DFT results

With SCAN, we obtain for IrRhSi₂ [P2₁/m] (1/1 superlattice) (remark: doubtful: it includes the strain energy of another functional's geometry) a ΔHf of -0.82 eV atom⁻¹.
Calculations on Hf₄ZrTiN₂ [Cmmm] (1/1 superlattice) with DFT-HSE06 yield a ΔHf of -0.91 eV atom⁻¹.
With r2SCAN+rVV10, we obtain for Hf2CrZn [P4/mmm] an electronic DOS in a window of about ±0.4 eV centered on the Fermi energy of 1.020 states/eV per atom.
With DFT-PBEsol, we obtain for B2 MgY [Pm-3m] a ΔHf of -0.10 eV atom⁻¹. When MgY (Pm-3m) is measured, the formation enthalpy is -25.3 kJ/mol (by calorimetry).